Simulation summary

| compound | symmetry | case | measured | theory | remark | V/N [Å³ per atom] |
|---|---|---|---|---|---|---|
| tungsten | Im-3m, No. 229 | - | volume = 15.85 Å³/atom (diffraction) | r2SCAN+rVV10 | - | 15.7 |
| SrLa2SnO6 | R3 | at 4 GPa | - | PBEsol | - | 14.9 |
| La2ZrScGe2 | Immm, No. 71 | - | - | r2SCAN | - | 25.8 |
| δ-Ni2Al3 | P-3m1 | - | - | r2SCAN | - | 13.5 |
| RuPtCuAl | F-43m | - | - | HISS | - | 13.2 |
| CuIn4Sb4S | R3m, No. 160 | - | - | PBEsol | - | 30.8 |
| MgCoSb | F-43m, No. 216 | - | - | mBEEF | - | 17.6 |
| CaAg2As2 | I4/mmm, No. 139 | - | - | MACE-MPA-0 (machine-learned potential) | - | 21.6 |
| VTaCN | P-6m2, No. 187 | - | - | BLYP | - | 12.1 |
| ordered Sn0.25Ge0.75 | I-42d, No. 122 | - | - | GFN1-xTB (tight binding) | - | 25.9 |
| ordered Sn0.5Ge0.25Si0.25 | P-4m2, No. 115 | - | - | SOGGA | - | 27.4 |
| AgHg2InS4 | I-42m, No. 121 | +1% uniaxial strain along [001] | - | r2SCAN | - | 25.4 |
| MoAl5 | P6322, No. 182 | - | volume = 15.43 Å³/atom (diffraction) | PET-OMAD-S (machine-learned potential) | - | 15.1 |
| BaSbO3 | C2/m, No. 12 | - | - | MACE-MPA-0 (machine-learned potential) | - | 16.0 |
| CaRhAl4Si2 | P4/mmm | - | - | PET-OMat-S (machine-learned potential) | - | 18.2 |
| ScInN2 | R-3m | - | - | PBEsol | - | 11.9 |
| Pt3S8 | R-3, No. 148 | - | - | r2SCAN | - | 18.3 |
| Pb2PtSeS2 | C2/c, No. 15 | - | - | MACE-MPA-0 (machine-learned potential) | - | 24.5 |
| Sc2BiSb5S12 | P1, No. 1 | - | - | PBEsol | - | 25.0 |
| LiMgZrAu | F-43m | - | - | r2SCAN | - | 17.8 |
| magnesium peroxide | Immm, No. 71 | - | - | HISS | - | 9.4 |
| K2AuCuTe2 | C2/m | - | - | PBEsol | - | 34.8 |
| CaAg2SeTe | P3m1, No. 156 | - | - | PBEsol | - | 24.2 |
| VCrB4 | Pmmm | - | - | LDA | doubtful | 7.4 |